First-principles data

compound & space group & system & functional & result & expt. \\
\hline
Ga$_3$P$_2$As & No. 156 & - & HSE06 & calculated widest DOS gap near the Fermi level E$_F$ 1.765 eV; calculated occupied-unoccupied gap 1.765 eV & - \\
Mg$_7$CdGe$_4$O$_{16}$ & No. 10 & far pair & HSE06 & calculated widest DOS gap near the Fermi level E$_F$ 4.075 eV; calculated occupied-unoccupied gap 4.075 eV; binding energy E$_b$ of the defect pair (negative for attraction) 0.052 eV & - \\
InGa6P7 & R3 & - & HSE06 & calculated widest DOS gap near the Fermi level E$_F$ 2.326 eV; calculated occupied-unoccupied gap 2.326 eV & - \\
Ba$_3$HfSn$_2$O$_9$ & No. 164 & Sr at the Ba position (site 2 of 2), 1 in 9 & HSE06 & calculated widest DOS gap near the Fermi level E$_F$ 4.463 eV; calculated occupied-unoccupied gap 4.463 eV & - \\
CdHg$_2$ZnS$_4$ & No. 156 & Bi at the Cd position, 1 in 4 & HSE06 & calculated widest DOS gap near the Fermi level E$_F$ 1.075 eV; calculated occupied-unoccupied gap 0.000 eV & - \\
M-type gadolinium tantalate & - & Se at the Ta position, 1 in 4 & HSE06 & calculated widest DOS gap near the Fermi level E$_F$ 2.501 eV; calculated occupied-unoccupied gap 1.925 eV; M$_{tot}$ per cell 29 μB; largest atomic spin magnetic moment 6.944 μB & - \\
strontium orthostannate & No. 64 & Hf at the Sr position, 1 in 8 & r2SCAN & calculated widest DOS gap near the Fermi level E$_F$ 2.401 eV; calculated occupied-unoccupied gap 2.401 eV & undoped Sr2SnO4 (Cmce): optical gap 4.6 eV (roughly, at an unstated temperature, by optical absorption) \\
CdHgTe$_2$ & No. 156 & neutral Te vacancy (site 2 of 6), 36-atom cell & B3LYP & calculated widest DOS gap near the Fermi level E$_F$ 1.016 eV; calculated occupied-unoccupied gap 1.016 eV & - \\
HZO & No. 115 & under +1.2% of biaxial strain in the (001) plane & HSE06 & calculated widest DOS gap near the Fermi level E$_F$ 5.708 eV; calculated occupied-unoccupied gap 5.708 eV & - \\
LaTl2P2S7 & C2/m & neutral Cu interstitial, 24-atom cell & HSE06 & calculated widest DOS gap near the Fermi level E$_F$ 2.530 eV; calculated occupied-unoccupied gap 0.000 eV & - \\
stannite CCdTS & - & Ir at the Sn position, 1 in 4 & HSE06 & calculated widest DOS gap near the Fermi level E$_F$ 0.940 eV; calculated occupied-unoccupied gap 0.000 eV & undoped Cu2CdSnS4 (tetragonal, I-42m): band gap 1.38 eV \\
CdHgZn$_2$S$_4$ & No. 6 & neutral Zn-on-Cd antisite, 32-atom cell & HSE06 & calculated widest DOS gap near the Fermi level E$_F$ 1.863 eV; calculated occupied-unoccupied gap 1.863 eV & - \\
Mg$_3$Cd$_3$Zn$_2$O$_8$ & No. 38 & neutral Zn-on-Cd antisite (site 1 of 2), 32-atom cell & HSE06 & calculated widest DOS gap near the Fermi level E$_F$ 1.903 eV; calculated occupied-unoccupied gap 1.903 eV & - \\
SbTeSe & No. 12 & - & HSE06 & calculated widest DOS gap near the Fermi level E$_F$ 0.584 eV; calculated occupied-unoccupied gap 0.584 eV & - \\
ReOF$_2$ & - & neutral Re vacancy in a sheet, 32-atom cell & PBEsol & calculated widest DOS gap near the Fermi level E$_F$ 0.252 eV & - \\
Na$_2$ThAs$_2$ & No. 164 & neutral Th vacancy, 45-atom cell & r²SCAN+D4 & calculated widest DOS gap near the Fermi level E$_F$ 1.247 eV; calculated occupied-unoccupied gap 0.000 eV & - \\
thallium aluminum molybdate & No. 164 & neutral Mo vacancy, 36-atom cell & evGW0@r²SCAN & calculated widest DOS gap near the Fermi level E$_F$ 3.516 eV; calculated occupied-unoccupied gap 3.516 eV & - \\
Pb5S3Se2 & Fmmm & P substituting for S (site 1 of 2), 1 in 9 & HSE06 & calculated widest DOS gap near the Fermi level E$_F$ 0.581 eV; calculated occupied-unoccupied gap 0.000 eV & - \\
Pb$_7$S$_3$Se$_3$Te & No. 1 & - & SCAN+rVV10 & calculated widest DOS gap near the Fermi level E$_F$ 0.626 eV; calculated occupied-unoccupied gap 0.626 eV & - \\
BeHg5Te6 & Cm & - & HSE06 & calculated widest DOS gap near the Fermi level E$_F$ 0.473 eV; calculated occupied-unoccupied gap 0.473 eV & - \\
KAs$_4$O$_6$Br & No. 191 & Cd at the As position, 1 in 12 & HSE06 & calculated widest DOS gap near the Fermi level E$_F$ 4.023 eV; calculated occupied-unoccupied gap 0.000 eV & - \\
NiTi$_2$O$_5$ & No. 63 & - & HSE06 & calculated widest DOS gap near the Fermi level E$_F$ 3.118 eV; calculated occupied-unoccupied gap 3.118 eV; largest atomic spin magnetic moment 1.725 μB & - \\
AgAl$_3$As$_2$Se$_2$ & No. 115 & - & LDA & calculated widest DOS gap near the Fermi level E$_F$ 1.011 eV; calculated occupied-unoccupied gap 1.011 eV & - \\
In$_4$Ga$_4$Se$_7$Te & No. 1 & Zn at the In position (site 1 of 4), 1 in 8 & HSE06+D3(BJ) & calculated widest DOS gap near the Fermi level E$_F$ 0.607 eV; calculated occupied-unoccupied gap 0.000 eV & - \\